## arsenopyrite iron arsenic sulfide
DFT-r2SCAN results
remark: without LO-TO splitting
highest Γ-point phonon frequency: 452 cm^-1

## lithium hexafluoroarsenate (LiAsF6) (Fm-3m)
DFT-r2SCAN results
remark: without LO-TO splitting
highest Γ-point phonon frequency: 704 cm^-1
experiment: LiAsF6 (R-3): highest zone-centre phonon 712 cm⁻¹ (powder, infrared absorption)

## NaN3 (I4/mcm)
DFT-PBEsol results
remark: without LO-TO splitting
highest Γ-point phonon frequency: 2115 cm^-1

## BaH2TeO2F4 (Pmn2_1)
DFT-r2SCAN results
remark: without LO-TO splitting
highest Γ-point phonon frequency: 3549 cm^-1

## Al3Ga3Ca4O12Te (P-43n)
DFT-r2SCAN results
remark: without LO-TO splitting
highest Γ-point phonon frequency: 888 cm^-1

## scandium oxybromide (ScOBr) (Pmmn)
DFT-r2SCAN results
remark: without LO-TO splitting
highest Γ-point phonon frequency: 573 cm^-1

## Y2O4 (C2/m)
DFT-HSE06 results
remark: without LO-TO splitting
highest Γ-point phonon frequency: 982 cm^-1

## ZnNa2Br4 (I-42m)
r2SCAN+rVV10 results
remark: without LO-TO splitting
highest Γ-point phonon frequency: 220 cm^-1

## HgPbCs2I6 (I4/m)
r2SCAN+rVV10 results
remark: without LO-TO splitting
highest Γ-point phonon frequency: 122 cm^-1

## BiSrO2Cl (Cmcm)
DFT-r2SCAN results
remark: without LO-TO splitting
highest Γ-point phonon frequency: 574 cm^-1

## Ag3SI (R3)
DFT-r2SCAN results
remark: without LO-TO splitting
highest Γ-point phonon frequency: 249 cm^-1

## Tl2ZrP2O8 (P-3)
DFT-r2SCAN results
remark: without LO-TO splitting
highest Γ-point phonon frequency: 1136 cm^-1

## monoclinic aluminum niobate
r2SCAN+D4 results
remark: without LO-TO splitting
highest Γ-point phonon frequency: 941 cm^-1

## CsAcO2 (R3m)
DFT-PBEsol results
remark: without LO-TO splitting
highest Γ-point phonon frequency: 385 cm^-1

## PbLi2SiO4 (Pmn2_1)
DFT-r2SCAN results
remark: without LO-TO splitting
highest Γ-point phonon frequency: 931 cm^-1

## PO2 (Fdd2)
DFT-HSE06 results
remark: without LO-TO splitting
highest Γ-point phonon frequency: 1333 cm^-1

## barium zinc oxysulfide (BaZnOS) (Cmcm)
r2SCAN+rVV10 results
remark: without LO-TO splitting
highest Γ-point phonon frequency: 615 cm^-1

## PbBrCl3 (P21/c)
r2SCAN+rVV10 results
remark: without LO-TO splitting
highest Γ-point phonon frequency: 311 cm^-1

## Ba3Te2O9 (P63/mmc)
DFT-r2SCAN results
remark: without LO-TO splitting
highest Γ-point phonon frequency: 770 cm^-1

## LiNbF6 (Fm-3m)
DFT-r2SCAN results
remark: without LO-TO splitting
highest Γ-point phonon frequency: 697 cm^-1

## BaHSBr (R3m)
r2SCAN+rVV10 results
remark: without LO-TO splitting
highest Γ-point phonon frequency: 2749 cm^-1

## KCa4(BO3)3 (Amm2)
DFT-r2SCAN results
remark: without LO-TO splitting
highest Γ-point phonon frequency: 1333 cm^-1

## gamma-tellurium dioxide (P2_12_12_1)
DFT-HSE06 results
remark: without LO-TO splitting
highest Γ-point phonon frequency: 843 cm^-1
experiment: TeO2 (P43212): highest zone-centre phonon 786 cm⁻¹ (single crystal, 85 K, Raman scattering)

## LuOI (Pmmn)
r2SCAN+D4 results
remark: without LO-TO splitting
highest Γ-point phonon frequency: 538 cm^-1